Within optB88-vdW, NTa in P6$_3$/mmc is found to have a density of states within about 0.2 eV of the Fermi energy of 0.263 states/eV per atom, a Voigt–Reuss–Hill shear modulus of 203.7 GPa, a modulus of elasticity (Hill average) of 506.5 GPa, an elastic tensor component C$_{11}$ of 527.0 GPa, an elastic tensor component C$_{12}$ of 271.3 GPa and an elastic tensor component C$_{13}$ of 143.3 GPa. Experiment gives NTa (hcp) a Young's modulus of 575.6 GPa.

Within PBEsol, In2Ga3As5 in R3m (+3% biaxial strain in the (0001) plane) is found to have a mean atomic volume of 26.0 Å³ per atom.

A sheet of AsI$_3$ was studied in HSE06, where its calculated electronic band gap equals 2.87 eV.

TiGe in F-43m (on the lattice of SnGe) was studied in PBE (remark: without LO-TO splitting), where its highest optical phonon frequency at Γ equals 184 cm⁻¹.

Within PBEsol, GeS$_4$Sb$_2$ in I$\bar{4}$m2 is found to have a length of lattice vector a of 5.410 angstrom, a cell length c of 10.70 angstrom, a calculated density of 4.713 g cm⁻³ and a mean distance to the closest neighbouring atom of 2.679 angstrom.

Within PBEsol, HfWO5 in Pm (+4.5% biaxial strain in the (100) plane) is found to have a strain energy of 32.86 meV atom⁻¹ and an average in-plane stress (σ$_{xx}$ + σ$_{yy}$)/2 (tensile > 0) of 8.052 GPa.

Within GLLB-SC, Hf3ZrO8 in Amm2 (-0.8% biaxial strain in the (100) plane) is found to have a calculated lowest direct band-gap energy E$_{dir}$ of 7.738 eV.

Within HSE06, LaSc2LuO6 in R3 is found to have a calculated electronic band gap of 6.10 eV.

Within LDA, AgH$_2$NaO$_2$ in Pma2 is found to have a calculated lowest direct band-gap energy E$_{dir}$ of 1.340 eV.

Within PET-OMat-S+D3(BJ) (machine-learned potential), BrCdNZn in R3m is found to have a ΔE$_f$ of -0.14 eV/atom.

Within PBE, CHf in Fm$\bar{3}$m (in the unit cell of TaC) is found to have a density of states within about 0.2 eV of the Fermi energy of 0.137 states/eV per atom, a Voigt–Reuss–Hill shear modulus of 232.9 GPa, a modulus of elasticity (Hill average) of 576.5 GPa, an elastic tensor component C$_{11}$ of 790.7 GPa, an elastic tensor component C$_{12}$ of 153.7 GPa and an elastic tensor component C$_{44}$ of 188.6 GPa. When unstrained CHf (B1 NaCl, Fm-3m) is measured, the shear modulus is 193 GPa, the C11 is 500 GPa (298 K) and the C12 is 114 GPa (298 K). When unstrained CHf (Fm-3m) is measured, the C44 is 180 GPa. When unstrained CHf (rock salt, Fm-3m) is measured, the Young's modulus is 424 GPa.

Within PBEsol, Se$_2$Sn in I$\bar{4}$2d (in the unit cell of SnS$_2$) is found to have a calculated electronic band gap of 0.85 eV. Experimentally, unstrained Se2Sn (P-3m1) has a band gap of 1.31 eV (indirect absorption edge at 5-300 K).

Within PBE+D3(BJ), 2H-SnS2 in P-3m1 (+0.75% shear strain between [11-20] and [0001]) (remark: without LO-TO splitting) is found to have a highest optical phonon frequency at Γ of 333 cm⁻¹. Measurements on unstrained SnS2 (P-3m1) find a highest zone-centre phonon of 339 cm⁻¹ (single crystal, room-temperature far-infrared reflectivity).

KOTeTi in Pmm2 (biaxial ε$_∥$ = +1%, (010) plane) was studied in PBE, where its density of states within about 0.2 eV of the Fermi energy equals 0.564 states/eV per atom, its average band velocity magnitude at E$_F$ equals 1.827 10⁵ m/s, its spin polarisation near the Fermi level equals 81.81 %, its largest local spin magnetic moment μ$_{spin}$ equals 0.895 μB, its strain energy equals 1.132 meV atom⁻¹ and its average in-plane stress (σ$_{xx}$ + σ$_{yy}$)/2 (tensile > 0) equals 0.673 GPa.

Within PBE, AsPRu$_2$ in Pmc2$_1$ (+4.5% shear deformation between [010] and [001]) is found to have a mean distance to the closest neighbouring atom of 2.330 angstrom, a shortest Ru–X distance (X in the first shell) of 2.248 angstrom and a maximum distance from Ru to its first-shell neighbors of 2.651 angstrom.

Cd$_2$SSe in R$\bar{3}$m was studied in r2SCAN, where its ΔE$_f$ equals -0.67 eV/atom.

Within RPBE, LaNi$_2$PbSi in I4mm is found to have a density of states within about 0.2 eV of the Fermi energy of 0.800 states/eV per atom.

Within r2SCAN, AuIn$_3$ in Pm$\bar{3}$n (remark: doubtful) is found to have a density of states within about 0.2 eV of the Fermi energy of 0.426 states/eV per atom.

cubic perovskite BaO$_3$Zr (-1.2% uniaxial strain parallel to [001]) was studied in rigid-ion Morse (force field), where its mean atomic volume equals 14.7 Å³ per atom. In the lab, unstrained BaO3Zr (Pm-3m) shows a volume of 14.73 Å³/atom (diffraction).

InO$_3$Sc in R32 (+2% biaxial (0001) strain at constant perpendicular cell length) was studied in SevenNet-0 (machine-learned potential), where its strain energy equals 12.18 meV atom⁻¹ and its average in-plane stress (σ$_{xx}$ + σ$_{yy}$)/2 (tensile > 0) equals 7.436 GPa.

BC$_2$GaNa$_2$ in P$\bar{6}$m2 was studied in SevenNet-0 (machine-learned potential), where its Voigt–Reuss–Hill shear modulus equals 26.23 GPa, its modulus of elasticity (Hill average) equals 71.24 GPa, its elastic tensor component C$_{11}$ equals 172.8 GPa, its elastic tensor component C$_{12}$ equals 138.7 GPa, its elastic tensor component C$_{13}$ equals 43.43 GPa and its elastic tensor component C$_{33}$ equals 77.85 GPa.

Within LDA, orthorhombic AlGaIn2Sb4 in Pmm2 (+2% axial strain in the [010] direction) is found to have a maximum distance from Sb to its first-shell neighbors of 2.792 angstrom and an avg. transverse strain ε$_T$ of -0.546 %.

Mg$_2$O$_3$Sn in Immm was studied in PBE, where its mean atomic volume equals 12.2 Å³ per atom.

Cu$_2$MgO$_4$Si in P$\bar{3}$m1 was studied in MACE-MPA-0 (machine-learned potential), where its mean atomic volume equals 10.9 Å³ per atom.

MoN$_3$Nb$_2$ in P$\bar{6}$m2 was studied in r2SCAN, where its mean atomic volume equals 10.6 Å³ per atom.

CdIn2SnSb4 in Cm was studied in PET-OMAD-S (machine-learned potential), where its Voigt–Reuss–Hill shear modulus equals 19.98 GPa, its modulus of elasticity (Hill average) equals 51.93 GPa, its ν$_{VRH}$ equals 0.299, its polycrystalline longitudinal sound velocity equals 3.493 km/s, its polycrystalline transverse sound velocity equals 1.869 km/s and its Θ$_D$ (elastic) equals 191.1 K.

Hf2ZrMoN4 in P3m1 (-1% biaxial strain in the (0001) plane) was studied in PBEsol, where its density of states within about 0.2 eV of the Fermi energy equals 0.402 states/eV per atom, its strain energy equals 2.914 meV atom⁻¹ and its average in-plane stress (σ$_{xx}$ + σ$_{yy}$)/2 (tensile > 0) equals -4.412 GPa.

As$_3$CdCsO$_6$ in R3 was studied in PBEsol, where its electron band mass equals 0.89 m_0.

Within mBJ, Sc2Ti2O7 in Fd-3m (remark: doubtful) is found to have a hole eff. mass (directional harmonic avg.) of 1.224 m_0.

Within revPBE, MgPb$_2$S$_2$Se in Immm is found to have a ΔE$_f$ of -0.72 eV/atom.

NbO$_4$Sc in Cmmm was studied in LAK (remark: doubtful: it includes the strain energy of another functional's geometry), where its ΔE$_f$ equals -3.30 eV/atom.

LaRhPb3 in I4mm was studied in PBEsol, where its ΔE$_f$ equals -0.34 eV/atom.